tetragonal SrCaSb (space group #139), 8 GPa / LDA+SOC / lowest q = 0 optical phonon frequency ν_opt (minus sign if imaginary) 68.44 cm⁻¹
rhombohedral RbAuF6 (space group #148) / r2SCAN+D3(BJ)-ATM (remark: doubtful) / CBM effective mass 4.95 m_0
orthorhombic WMoIrCu (space group #47) / r2SCAN+rVV10 / density of states within about 0.2 eV of the Fermi energy 0.828 states/eV per atom / average vF 4.133 10⁵ m/s
tetragonal K3O4F (space group #139) / r2SCAN / V/N 17.2 Å³ per atom
triclinic ordered SrSe1.5S1.5 (space group #1) / LDA (remark: doubtful: it includes the strain energy of another functional's geometry) / E_mix (ref. SrSe3 and SrS3, both Pc) 4.085 meV atom⁻¹
tetragonal RbAlTe2 (space group #140) / SG4 / static dielectric constant κ 9.1
rhombohedral InCuSe2 (space group #166), at the lattice parameters of YCuSe2 / HSE06 / calculated direct gap Eg,dir 0.978 eV; vs measured: unstrained InCuSe2 (chalcopyrite, I-42d): band gap = 1.04 eV (single crystal, 300 K, spectroscopic ellipsometry)
BN (space group F-43m), +2.4% biaxial strain in the (110) plane / r2SCAN / density 3.348 g/cm³ / ⟨dNN⟩ 1.571 angstrom / minimum first-shell distance around B 1.571 angstrom / maximum first-shell bond length around boron 1.603 angstrom / strain perpendicular to the (110) plane -0.471 %; vs measured: unstrained BN (zincblende, F-43m): density = 3.45 g/cm³ (298 K)
rhombohedral Pd2Zn3 (space group #166) / PET-MAD-S 1.6 (machine-learned potential) / elastic stiffness coefficient c44 29.44 GPa / Hill-averaged Poisson ratio 0.404 / polycrystalline P-wave velocity 3.955 km s⁻¹ / vt (polycrystal) 1.591 km s⁻¹ / θD^el 222.1 K
NaIr2 (space group Fd-3m), on the lattice of NaPt2 / HSE06 / density of states within about 0.2 eV of the Fermi energy 0.638 states/eV per atom
TiCoSi (space group P-62m), +2.4% uniaxial strain along [11-20] / PBEsol / density of states within about 0.2 eV of the Fermi energy 0.791 states/eV per atom / total energy per atom referenced to zero strain 5.735 meV atom⁻¹ / applied uniaxial stress (σ > 0 for tension) 5.740 GPa
Sr2IrCoSi2 (space group P-4m2) / r2SCAN / density of states within about 0.2 eV of the Fermi energy 0.500 states/eV per atom